Measurements on CaO (Fm-3m) find a zone-centre TO phonon of 295 cm⁻¹. Within r2SCANh, B1 CaO is found to have a TO phonon wavenumber at the Brillouin zone centre of 289 1/cm.
When KNiF3 (Pm-3m) is measured, the ordered moment is 2.2 μB (cubic, for Ni, 4.2 K). perovskite KNiF₃ (Pm-3m) was studied in B3LYP, where its spin magnetic moment of Ni equals 1.73 Bohr magnetons.
Within B3LYP, SrIn₂As₂ (P6₃/mmc) is found to have an elastic tensor component C33 of 85.6 GPa, an elastic tensor component C44 of 28.3 GPa and an elastic tensor component C66 of 32.0 GPa.
Within r2SCANh, Na₂CdGe₂Se₆ (Cc) is found to have a ΔHf of -0.75 eV/atom.
Within B3LYP, rock-salt SrTe is found to have an elastic tensor component C33 of 70.2 GPa, an elastic tensor component C44 of 16.6 GPa and an elastic tensor component C66 of 16.6 GPa.
GdIn₃ (Pm-3m) was studied in rVV10, where its ΔHf equals -0.41 eV/atom.
Measurements on Pd3P2S8 (P-3m1) find a volume of 22.54 Å³/atom (diffraction). Pd₃P₂S₈ (P-3m1) was studied in SCAN, where its V/N equals 23.9 A^3/atom.
Fe₂CoGa (F-43m) was studied in AM05, where its spin magnetic moment of Fe equals 2.54 Bohr magnetons and its spin magnetic moment of Co equals 1.04 Bohr magnetons.